In2GaYN4 (space group Pm), +2% uniaxial strain along [001]; HSE06@PBE; computed bandgap 1.57 eV
InAlN2 (space group P3m1), -1% biaxial strain in the (10-10) plane; HSE06@PBE; computed bandgap 2.10 eV [measured: Al0.5In0.5N (alloy, wurtzite, P63mc): optical gap 2.56 eV (film, sputtered on sapphire, degenerate n-type 10^20-10^21 cm-3, Burstein-Moss shifted)]
Sn3SiGe5C9 (space group P31m, trigonal), +1% biaxial strain in the (0001) plane; DFT-PBEsol; computed bandgap 1.18 eV
HfSiGe2 (space group R3m, rhombohedral); PBEsol+SOC; computed bandgap 0.00 eV
InP (space group I4/mcm); WC; computed bandgap 0.00 eV [measured: InP (cubic (-43m), F-43m): band gap 1.35 eV]
HfPtCl6 (space group P312), at 3 GPa; r²SCAN+rVV10; computed bandgap 0.00 eV
Bi2Te2Se, sheet, -2% biaxial strain in its plane; DFT-PBEsol; computed bandgap 0.94 eV
rhombohedral lanthanum gallate (space group R-3c, rhombohedral), on the lattice of GdGaO3; hybrid DFT (HSE06); computed bandgap 5.51 eV [measured: unstrained LaGaO3 (Pnma): band gap 4.4 eV]
PZT 50/50 (space group Pmm2, orthorhombic), +1% biaxial strain in the (100) plane; DFT-PBE; computed bandgap 2.32 eV
NaCl-type cadmium telluride, -0.75% uniaxial strain along [110]; DFT-PBEsol; computed bandgap 0.00 eV [measured: unstrained CdTe (sphalerite, F-43m): band gap 1.5 eV (at Γ)]
PbK4CTe (space group R3m, rhombohedral); HSEsol; computed bandgap 1.85 eV
Hg5S2Se2Te (space group Imm2, orthorhombic), Imm2 order with 29% unlike pairs; DFT-PBEsol; computed bandgap 0.00 eV
Li2VSe2 (space group P-4m2), P-4m2 order with 67% unlike pairs; DFT-PBEsol; computed bandgap 0.00 eV
BaCdSe2 (space group R-3m), at 6 GPa; revTPSS; computed bandgap 1.56 eV
B2AsSb (space group P3m1, trigonal); GW (G0W0@PBE); computed bandgap 1.13 eV
Sr2SnTiO6 (space group Pmm2); DFT (r2SCAN); computed bandgap 2.62 eV